Calculated properties

Ti-V compound TiV in Imma | DFT-HSE06 | volume: 15.1 Å³ per atom
ordered BaSe₀.₅Te₀.₅ in P4/mmm | MACE-MPA-0 (machine-learned potential) | volume: 40.8 Å³ per atom
MgCu2SiS2Se2 in Fmm2 | DFT-PBEsol | volume: 19.8 Å³ per atom
Cu₃GeN in Pm3̄m | WC | volume: 12.4 Å³ per atom
MgCs₂IBr₃ in Immm | DFT-r2SCAN | volume: 40.2 Å³ per atom
Ir-Pd-Pt compound Ir₄PdPt₃ in I4/mmm | HSEsol | volume: 14.2 Å³ per atom
Al₆N₅As in P31m | DFT-PBEsol | volume: 11.9 Å³ per atom
Cs₆OPo₂ in P3̄m1 | DFT-PBEsol | volume: 42.6 Å³ per atom
high-pressure clinoenstatite (MgSiO3) in C2/c, at 8 GPa | optPBE-vdW | volume: 9.8 Å³ per atom [experiment: MgSiO3 (Pbca) at ambient pressure: volume = 10.39 Å³/atom (diffraction)]
TlCaSeCl in R3m | DFT (LDA) | volume: 27.6 Å³ per atom
LT-PtTiGe, +2% uniaxial strain parallel to [001] | DFT-r2SCAN | volume: 17.6 Å³ per atom
GaPOS₃ in P1, +1.2% uniaxial strain parallel to [001] | DFT-PBEsol | volume: 20.7 Å³ per atom
Mg-La compound Mg₃La in P6₃/mmc | SCAN+rVV10 | volume: 27.1 Å³ per atom [experiment: Mg3La (Fm-3m): volume = 26.16 Å³/atom (diffraction)]
CrB-type TaB, biaxially strained by +0.8% in the (001) plane | MACE-MPA-0 (machine-learned potential) | volume: 11.5 Å³ per atom [experiment: unstrained TaB (Cmcm): volume = 11.21 Å³/atom (diffraction)]
AlIn₃As₃Sb in Pmm2 | DFT-r2SCAN | volume: 28.4 Å³ per atom
Sc-Ti-Pt compound ScTiPt₂ in P4/mmm | DFT-r2SCAN | volume: 16.8 Å³ per atom
K2Sn2PSb in P3m1 | MS2 | volume: 32.9 Å³ per atom
Cu2CdSiSSe3 in Cm, -0.8% uniaxial strain along [100] | PBE0 | volume: 21.7 Å³ per atom
cesium scandium selenide CsScSe₂ in R3̄m | DFT-PBEsol | volume: 28.2 Å³ per atom
FeNaO₆Cl in P312 | DFT-PBEsol | volume: 11.0 Å³ per atom
Cu₂CaSiSe₂Te₂ in C2 | PET-MAD-S 1.6 (machine-learned potential) | volume: 25.8 Å³ per atom
magnesium zirconium nitride Mg₂ZrN₂ in P3̄m1, -2% uniaxial strain parallel to [0001] | rSCAN | volume: 13.4 Å³ per atom
B5N4P in I-4, +1.6% uniaxial strain along [001] | DFT-PBEsol | volume: 7.0 Å³ per atom
V₂Na₂MgBaO₈ in P3̄ | DFT-HSE06 | volume: 13.4 Å³ per atom